Q: What does PBEsol give for C54 titanium disilicide (pressure: 1.5 GPa)?
A: The lattice parameter a is 4.746 angstrom, the unit cell dimension b is 8.151 angstrom, the lattice constant c is 8.476 angstrom, the crystallographic density D$_{x}$ is 4.215 g/cm^3, the average nearest-neighbor distance ⟨d$_{NN}$⟩ is 2.516 angstrom and the shortest Si–X distance (X in the first shell) is 2.510 angstrom.
In experiments on TiSi2 (C54, Fddd) at ambient pressure, the density is 4.04 g/cm³. In experiments on TiSi2 (Fddd), a = 4.8, b = 8.27, c = 8.55 Å (quoted from Rosenkranz and Frommeyer, on the paper's own axes).

Q: What does rev-vdW-DF2 give for Ge$_{2}$SbGaTe$_{5}$ (P3m1, trigonal) (-3% biaxial strain parallel to (0001))?
A: The lattice parameter a is 4.069 angstrom, the lattice constant c is 17.28 angstrom, the crystallographic density D$_{x}$ is 6.532 g/cm^3, the average nearest-neighbor distance ⟨d$_{NN}$⟩ is 2.895 angstrom, the shortest Te–X distance (X in the first shell) is 2.743 angstrom and the first-shell Te bond distance (max.) is 3.159 angstrom.